intermetallic VNi12Sn3 (P4/mmm, #123) by r2SCAN -> atomic volume 12.1 Å^3/atom
intermetallic MgZr3Ti (C2/m, #12) by r2SCAN -> atomic volume 21.9 Å^3/atom
Sr2Cu(BO3)2 (C2/m) by r2SCAN -> atomic volume 11.9 Å^3/atom; vs measured: Sr2Cu(BO3)2 (P21/c): volume 12.26 Å³/atom (diffraction)
titanium vanadium selenide (TiVSe3) (R-3, #148) by r2SCAN -> atomic volume 20.6 Å^3/atom